Simulation summary

Measurements on InGaO3 (P63/mmc) find a volume of 11.42 Å³/atom (diffraction). r2SCAN+SOC gives InGaO3 (space group R32) an atomic volume of 11.2 Å^3/atom.

PET-OMat-S (machine-learned potential) gives NiPd (space group Pm-3m) an atomic volume of 13.2 Å^3/atom.

PBE+D3(BJ) gives ZrPtS4 (space group P2/m) an atomic volume of 19.7 Å^3/atom.

DFT (PBEsol) gives RhCu5Al6 (space group Pmmm) an atomic volume of 12.9 Å^3/atom.

DFT (PBE) predicts that HfTiV4H8 (space group I-4) (under 8 GPa pressure) has an atomic volume of 7.5 Å^3/atom.

DFT-LDA predicts that Hf2ZrTiS8 (space group P-42m) (at 5 GPa) has an atomic volume of 18.2 Å^3/atom.

DFT (PBE) predicts that Sb2AsPO10 (space group C2) (uniaxially strained by -0.75% along [001]) has an atomic volume of 13.4 Å^3/atom.

r2SCAN meta-GGA predicts that TiSi (space group P4/nmm) has an atomic volume of 15.0 Å^3/atom.